First-principles data

Compound  Symmetry  System  Theory  Atomic volume [Å^3/atom]  measured
orthorhombic aluminum phosphide (AlP)  Cmc2₁, #36  -  DFT-PBEsol  20  -
tetragonal Sr₂AgMg  P4/mmm, #123  -  MS2  33  -
tetragonal Hf₂Ga  I4/mmm, #139  -  optB86b-vdW  20  Hf2Ga (I4/mcm): volume = 19.74 Å³/atom (diffraction)
rhombohedral MgCd₄S₅  R3m, #160  (112̄0)-plane biaxial strain: -3.6%  DFT-r2SCAN  24  -